Calculated properties

At the B3LYP level, wurtzite MgO shows a calculated minimum direct band gap of 5.585 eV. Experimentally, MgO (Fm-3m) has a band gap of 7.8 eV (direct).
At the PET-OMat-S+D3(BJ) (machine-learned potential) level, Mg2SnSiN4 in I-4 shows a shear modulus (VRH average) of 77.00 GPa, a VRH Young's modulus of 197.1 GPa, a C11 of 226.8 GPa, a C12 of 101.0 GPa, a C13 of 126.4 GPa and a C33 of 182.3 GPa.
According to r²SCAN, ZnSiN2 in R3m (at 5 GPa) has a volume change of -2.466 %.
According to GGA-PBE, Li2ZrTeO6 in R3 (biaxially strained by +1.6% in the (0001) plane) has a volume of 11.3 Å3/atom. When unstrained Li2ZrTeO6 (R3) is measured, the volume is 10.69 Å³/atom (diffraction).
At the GGA-PBE level, clinopyroxene MgGeO3 in C2/c (+4.5% uniaxial strain along [001]) shows a volume of 11.6 Å3/atom. Measurements on unstrained MgGeO3 (C2/c) find a volume of 10.88 Å³/atom (293 K, diffraction).
According to GGA-PBEsol, ordered Ge2.5Si0.5N4 in I-4 has a volume of 11.0 Å3/atom.
At the mBJ level, Mg2TiSiO6 in R-3 (ordered R-3 structure with 100% unlike-atom pairs) (remark: doubtful) shows a mh* (harmonic average over directions) of 3.528 m0.
At the MACE-MPA-0 (machine-learned potential) level, BiRuO3 in R3c (biaxially strained by -1.6% in the (0001) plane) shows a volume of 12.7 Å3/atom.
According to PET-OMat-S (machine-learned potential), TiCo in Pm-3m (biaxially strained by -3% in the (001) plane) (remark: not the ground state) has a volume of 13.0 Å3/atom.
At the PET-MAD-S 1.6+D3(BJ) (machine-learned potential) level, ordered In0.8Ga0.2N in R3m shows a volume of 14.6 Å3/atom.
At the PBE+D3(BJ) level, SrHgPBr in Pmm2 ([010] axis strained uniaxially by -2%) shows a maximum first-shell bond length around bromine of 3.215 angstrom and an avg. transverse strain εT of -0.016 %.
According to rigid-ion Morse (force field), Mg2ZrO4 in Imma ([010] axis strained uniaxially by +2%) has a volume of 12.1 Å3/atom.